Simulation summary

Q: What does r2SCAN with independent particles and HSE06's gap give for yttrium orthoaluminate (YAlO$_{3}$) [R$\bar{3}$c] (gap: HSE06, wavelength: 589, thickness: 500)?
A: The difference in optical absorption threshold between polarizations is 0.04 eV, the linear absorption coefficient at a wavelength of 589 nm is 0.00 per μm, the independent-particle electronic dielectric constant is 3.69 and the Abbe's number is 57.1.
Measurements on YAlO3 (orthorhombic distorted perovskite (Pbnm), Pnma) find an electronic permittivity of 3.677 (single crystal, along a, 300 K, spectroscopic ellipsometry).